When Pd₃PtS₄Se₄ (#2) (biaxially strained by +3% in the (001) plane, cell otherwise fixed) is calculated with DFT-PBEsol, the average of the two in-plane principal stresses (tension taken as positive) is 5.728 GPa.
We ran DFT-PBEsol on AlGaN₂ (#156) (-1% uniaxial strain parallel to [11-20]) and found that its a-axis lattice constant is 3.146 angstrom, its lattice constant c is 5.104 angstrom, its D_calc is 4.766 g/cm^3, its mean nearest-neighbor separation is 1.906 angstrom, its shortest Ga–neighbor distance in the first coordination shell is 1.928 angstrom and its largest Ga–ligand distance in the first coordination shell is 1.959 angstrom.
We ran PBE+U on NaFeW₂O₈ (sodium iron double tungstate) (#13) and found that its net magnetization is 0.00 μB per atom.
When Al₂As₅In₄Sb (#8) (biaxially strained by +1% in the (100) plane) is calculated with DFT-PBEsol, the energy relative to the unstrained structure is 1.673 meV/atom and the average of the two in-plane principal stresses (tension taken as positive) is 1.128 GPa.
When Al₄PSb₃ (#215) is calculated with PBE+D3, the harmonic mean of the directional hole effective masses is 0.199 m_0.
When double perovskite barium yttrium tantalate (#225) is calculated with DFT-r2SCAN, the Poisson's ratio from the Hill-averaged bulk and shear moduli is 0.257, the isotropic aggregate V_P is 6.181 km s⁻¹, the transverse sound velocity v_t of the polycrystalline aggregate is 3.534 km s⁻¹ and the θ_D from the mean sound velocity is 472.4 K.
We ran DFT (LDA) on 1T-PtSe2 (P-3m1) and found that its elastic constant C33 is 63.43 GPa and its elastic constant C44 is 48.18 GPa. In the lab, PtSe2 (layered, P-3m1) shows a C33 of 31.8 GPa (film, low-frequency Raman and coherent phonon spectroscopy).
When Mo₂Se₈TaTi (#25) (at the lattice parameters of TiMo₂TaS₈) is calculated with rVV10, the DOS within ~0.4 eV of E_F is 0.559 states/eV per atom.
When MoS₂Se₂W (#8) (+2.4% uniaxial strain parallel to [001]) is calculated with DFT-PBE, the harmonic mean of the directional hole effective masses is 0.693 m_0.
When As₆GaIn₅ (#6) (biaxially strained by -0.75% in the (010) plane) is calculated with DFT-PBE, the energy relative to the unstrained structure is 0.981 meV/atom and the average of the two in-plane principal stresses (tension taken as positive) is -0.660 GPa.
When MnFePtNi5 (P4/mmm) (-2% biaxial strain in the (100) plane) is calculated with DFT-PBEsol, the DOS within ~0.2 eV of E_F is 0.827 states/eV per atom, the degree of spin polarisation around E_F is -29.06 %, the max. atomic spin moment m_s is 3.229 μ_B, the energy relative to the unstrained structure is 8.987 meV/atom and the average of the two in-plane principal stresses (tension taken as positive) is -6.441 GPa.
We ran revTPSS on a sheet of As (+1% uniaxial strain in its plane, at right angles to a shortest lattice vector) and found that its harmonic mean of the directional hole effective masses is 0.121 m_0, its energy relative to the unstrained structure is 0.142 meV/atom and its σ_2D (uniaxial, tensile positive) is 0.120 N/m.